DFT results

Crystal, Space group, System, Functional, Result, measured
YTeCl, P63mc, -, PW91, directional harmonic mean hole mass ⟨1/mh*⟩⁻¹ 0.841 mₑ, -
Ge₂NiPd, "Pmn2₁, #31", -3% (001) biaxial strain, SevenNet-l3i5 (machine-learned potential), volume per atom 15 A^3/atom, -
ordered In₀.₂Ga₀.₈P₀.₄Sb₀.₆, "R3m, #160", -1.5% (0001) biaxial strain, PBEsol, volume per atom 26 A^3/atom, -
beta-MgCl2, P-3m1, +0.5% biaxial strain in the (0001) plane, LDA, directional harmonic mean hole mass ⟨1/mh*⟩⁻¹ 1.022 mₑ; E_strained − E_unstrained 0.171 meV per atom; direction-averaged in-plane stress σip (positive for tension) 0.451 GPa, -
N₃NbTaV, "Amm2, #38", -, r2SCAN, ΔHf -1.3 eV per atom, -
Sc3In2N5, Immm, at 10 GPa, PET-OMat-S (machine-learned potential), volume per atom 12 A^3/atom, -
Hf2ZrSiO8, Cm, at 10 GPa, HSE06@PBE, theoretical energy gap 5.4 eV, -
YAl5N6, P3m1, +3% biaxial strain in the (11-20) plane, HSE06@PBE, theoretical Eg (direct) 3.840 eV, -
GeHfO₈Si₂, "Pm, #6", -, optB86b-vdW, average electron effective mass 0.60 mₑ, -
AsPdRe, "P31m, #157", -, LAK, theoretical energy gap 0.0 eV, -
rock-salt CsCl, Fm-3m, -, PBE+D3(BJ), volume per atom 42 A^3/atom, volume = 43.24 Å³/atom (diffraction)
CdS₆Zn₅, "R3m, #160", "ε = +2% along [0001], all other strain components zero", Stillinger-Weber (force field), E_strained − E_unstrained 2.769 meV per atom; axial stress under uniaxial loading (tensile positive) 2.029 GPa, -
trigonal tellurium, -, -, r2SCAN, shear modulus (VRH average) 11.37 GPa; VRH Young's modulus 27.70 GPa; stiffness matrix element C11 20.75 GPa; stiffness matrix element C12 5.41 GPa; stiffness matrix element C13 16.90 GPa, "shear modulus = 16 GPa (trigonal), Young's modulus = 41 GPa, C11 = 34.4 GPa (single crystal), C12 = 8.6 GPa (trigonal, adiabatic), C13 = 26 GPa"
L12 GeNi₃, -, -, r2SCAN+rVV10, density of electronic states g(E) within roughly 0.2 eV on either side of the Fermi level 0.576 states/eV per atom; average Fermi velocity 1.516 10⁵ m/s; shear modulus (VRH average) 101.0 GPa; VRH Young's modulus 263.1 GPa; stiffness matrix element C11 320.9 GPa; stiffness matrix element C12 172.7 GPa, "C11 = 263 GPa (L12), C12 = 143 GPa (L12)"
Fe3Co5B4, Amm2, -, PBE, ΔHf -0.3 eV per atom, -
Ge₂InNbO₆, "P4/mmm, #123", -, SevenNet-0 (machine-learned potential), lowest ω_opt(Γ) (< 0 if imaginary) -351.3 1/cm, -